Computed values

compound	symmetry	case	functional	remark	result	experiment
LiF	P63/mmc	-	HSE06 hybrid DFT	-	calculated band gap Eg 11.5 eV	LiF (Fm-3m): band gap 14.0 eV (approximate value)
La2Mn2O3Se2	I4/mmm	-	HSE06 hybrid DFT	-	ΔHf -2.5 eV per atom	-
K6CrMoO7F4	P3m1	-	r2SCAN meta-GGA	-	ΔHf -2.5 eV per atom	-
BiMnAsO	P4/nmm, #129	-	r²SCAN+rVV10	-	largest site-resolved magnetic moment 3.84 μB; μ_0M_s 0.00 T; min(E_non-FM) − EFM -494 meV per magnetic atom	-
MoK6PO6F5	P3m1, #156	-	r2SCAN meta-GGA	-	magnetic moment 0.0 Bohr magnetons per atom	-
SnZnNiMn6	Imm2, #44	-	r2SCAN meta-GGA	-	cell volume per atom 15 Å^3/atom	-
Ni7O8	Fm-3m, #225	-	r2SCAN meta-GGA	-	cell volume per atom 9 Å^3/atom	-
LaMn2O6	P-31m	-	r2SCAN meta-GGA	-	ρ 5.26 g/cc; formation energy with respect to competing phases 38 meV per atom; cohesive energy 5.46 eV per atom; DOS(EF) 0.48 per eV per atom	-
SrZn(CO3)2	I-42d	-	r2SCAN meta-GGA	-	cell volume per atom 14 Å^3/atom	-
KFeS2 (potassium iron disulfide)	I-4m2, #119	-	r2SCAN meta-GGA	-	calculated minimum direct band gap 1.28 eV	-
Os2VHfP2	P-62m, #189	-	r2SCAN meta-GGA	-	epitaxial strain on AlN(0001) at the optimal symmetry-conserving lattice match 0.8 %; minimum matching area on AlN(0001) within 2% lattice mismatch 33 Å²; misfit strain for the best simple lattice match to AlN(0001) 0.8 %	-
Cr2MnCl6	P42/mmc, #131	-	r²SCAN+U	-	ΔHf -1.3 eV per atom	-
CrBaS2	P4/nmm, #129	-	r²SCANh	-	calculated band gap Eg 0.8 eV	-
ZnNiMn	P4mm, #99	-	DFT (PBE)	-	largest site-resolved magnetic moment 3.41 μB; μ_0M_s 0.00 T; absolute spin polarisation at the Fermi level 0.0 %; min(E_non-FM) − EFM -38 meV per magnetic atom	-
Mo2MnCl6	P42/mmc, #131	-	r²SCAN+U	-	calculated band gap Eg 2.5 eV	-
Co15Ac2Br2	P-3, #147	-	r2SCAN meta-GGA	the magnetic order is undecided	largest site-resolved magnetic moment 2.00 μB; μ_0M_s 0.96 T; absolute spin polarisation at the Fermi level 34 %; min(E_non-FM) − EFM 0.0 meV per magnetic atom	-
BaYMgO5B	P4bm, #100	-	HSE06 hybrid DFT	-	calculated minimum direct band gap 5.60 eV	-
layered lithium chromite	-	-	r²SCAN+U	-	ρ 4.33 g/cc; formation energy with respect to competing phases -139 meV per atom	-
Fe2GdBaO5	P4/mmm, #123	-	r2SCAN meta-GGA	-	cell volume per atom 13 Å^3/atom	Fe2GdBaO5 (Pmma): volume 13.10 Å³/atom (diffraction)
cubic perovskite TlMnCl3	Pm-3m	transition: Néel	r²SCAN+U fit to orders	-	Curie-Weiss temperature from energy mapping -188 K; spin-wave bandwidth (total-energy mapping method) 16 meV; spin-wave speed c from a spin model fitted to the energies of magnetic orderings 6.9 km/s	Curie-Weiss temperature -231 K (powder, fit above 160 K)
Co2NiMg2Se5	P-4m2, #115	-	r2SCAN meta-GGA	-	strain ε of the best symmetry-retaining coincidence lattice with Fe(001) 0.2 %; minimal coincident interface area (MCIA) with Fe(001) at 2% tolerance 16 Å²; lattice mismatch strain with Fe(001) at the best simple match 0.2 %	-
NdCrO3 (neodymium orthochromite)	Pnma, #62	-	r2SCAN meta-GGA	-	cell volume per atom 12 Å^3/atom	volume 11.33 Å³/atom (diffraction)
Zn2FeMn5C2	P4/mmm, #123	-	r2SCAN meta-GGA	-	ΔHf -0.1 eV per atom	-
MgLi2F4	Imma, #74	-	HSE06 hybrid DFT	-	calculated band gap Eg 9.8 eV	-